According to DFT-r2SCAN, Pb4Bi2Te7 (space group R-3m) has a formation energy of -0.41 eV per atom.
At the DFT-r2SCAN level, FeNi8 (space group I4/mmm) shows a formation energy of -0.06 eV per atom.
According to r2SCAN+rVV10, zinc-blende GaBi has a formation energy of 0.01 eV per atom.
According to DFT-r2SCAN, Ca2AlVO5 (space group Ima2) has a formation energy of -3.14 eV per atom.
At the DFT-r2SCAN level, La2O (space group P4/mmm) shows a formation energy of -2.01 eV per atom.
According to DFT-r2SCAN, Zr2Ta3Ge4 (space group P2_1/c) has a formation energy of -0.68 eV per atom.
At the DFT-r2SCAN level, Ta3Ni4 (space group I4/mmm) shows a formation energy of -0.27 eV per atom.
At the r2SCAN+rVV10 level, BaIn2Te2S2 (space group Cccm) shows a formation energy of -1.10 eV per atom.
At the DFT-r2SCAN level, ordered Ba0.75Sr0.25O (space group Pm-3m) shows a formation energy of -2.78 eV per atom.
At the DFT-r2SCAN level, LaCu2ZnGa (space group P4/nmm) (no spin) shows a formation energy of -0.37 eV per atom.
Measurements on SnTe (Fm-3m) find a formation enthalpy of -60.67 kJ/mol (298 K, mass spectrometry of the vapour). According to DFT-r2SCAN, rock-salt SnTe (space group Fm-3m) has a formation energy of -0.26 eV per atom.
At the DFT-r2SCAN level, AlB2-type YB2 shows a formation energy of -0.63 eV per atom.
At the DFT-r2SCAN level, Mg2GeSiN4 (space group I-42m) shows a formation energy of -0.93 eV per atom.
At the DFT-r2SCAN level, chalcopyrite MgSiN2 (space group I-42d) shows a formation energy of -1.34 eV per atom.
According to r2SCAN+rVV10, RbSc2F7 (space group Cmmm) has a formation energy of -4.10 eV per atom.
According to DFT-r2SCAN, MgMnN2 (space group Pna2_1) (no spin) has a formation energy of -0.49 eV per atom.